First-principles data

According to DFT (PBEsol), Pt2CdGa3 in Pn-3m (remark: doubtful) has an average DOS within approximately ±0.4 eV of the Fermi level of 0.383 states/eV per atom and a ΔE_mix vs. Fm3̄m PtCd₂ and Fm3̄m PtGa₂ of 44.09 meV per atom.
According to DFT (PBE), trigonal CsTlI₂(101̄0) surface in P3̄m1, no. 164 (9.0 Å film) has a mean nearest-neighbour (NN) spacing of 3.498 Å, a slab thickness between the outermost nuclei of 6.840 Å and a separation of the closest pair of atoms of 3.389 Å.
According to optB88-vdW, a substitutional Ta impurity at the Hf site (next to 5 S and 1 Se) in monoclinic Hf₂S₂SeTe in Pm, no. 6 (1 in 8) has an average DOS within approximately ±0.4 eV of the Fermi level of 0.408 states/eV per atom.
At the r²SCAN+D3(BJ) level, α-stannous oxide shows a unit cell dimension a of 3.800 Å and a unit-cell parameter c of 4.769 Å. When it is measured, a = 3.802, c = 4.836 Å (litharge type (B10), 299 K).
According to r2SCAN meta-GGA, monoclinic GeSiO₄(001) surface in C2, no. 5 (19.0 Å film) has a mean nearest-neighbour (NN) spacing of 1.644 Å, a slab thickness between the outermost nuclei of 18.41 Å and a separation of the closest pair of atoms of 1.609 Å.
At the DFT (PBEsol) level, rocksalt magnesium selenide shows an εs of 17.2.
At the rev-vdW-DF2 level, orthorhombic Cr₃AlO₄Cl₄ in Amm2, no. 38 shows an atomic volume of 15.6 Å3/atom.
At the PET-MAD-S 1.6 (machine-learned potential) level, the (100) surface of LiCu3 in I4/mmm (5.5 Å film) shows a specific surface energy of 1.36 J/m^2.
According to PBE+D3(BJ), a substitutional Cd impurity at the Ga site (site 1 of 4) in trigonal Ga₄Al₂N₃P₃ in P3m1, no. 156 (1 in 12) (remark: doubtful) has a net spin magnetization integrated over the cell of 0.000 μB and a largest on-site spin moment of 0.000 μB.
At the LAK level, monoclinic PdTa₂S₄Se₂ in Cm, no. 8 shows a computed electronic band gap of 0.00 eV.
According to DFT-LDA, the (001) surface plane of titania(B) (6.3 Å film) has a specific surface energy of 0.84 J/m^2. In experiments on TiO2 (rutile, P42/mnm), the mean surface energy is 2.2 J/m² (anhydrous surface).
According to r2SCAN meta-GGA, trigonal CdZnTe₂(112̄0) surface in P3m1, no. 156 (8.8 Å film) has a specific surface energy of 0.22 J/m^2.
According to DFT (PBE), rhombohedral Li₂TaNbO₆(112̄0) surface in R3̄, no. 148 (5.2 Å film) (remark: doubtful: the cells may differ in a second way, such as a distortion that only some of them made, so their differences needn't come from the stated change) has an electron affinity χ of 2.98 eV.
At the DFT (PBEsol) level, tetragonal TiNbCN(110) surface in P4/mmm, no. 123 (4.4 Å film) shows a work function φ of 3.13 eV.
At the DFT (PBE) level, trigonal Ga₃AlAs₂Sb₂(112̄0) surface in P3m1, no. 156 (10.5 Å film) shows a valence band maximum below the vacuum level of 4.83 eV.
According to r2SCAN meta-GGA, a two-dimensional (2D) nanosheet of alpha-germanium monoselenide in Pnma, no. 62 (4 layers) has a valence band maximum below the vacuum level of 4.72 eV. Experiment gives GeSe (orthorhombic (GeS-type, Pnma)) an ionisation energy of 5.47 eV (photoemission).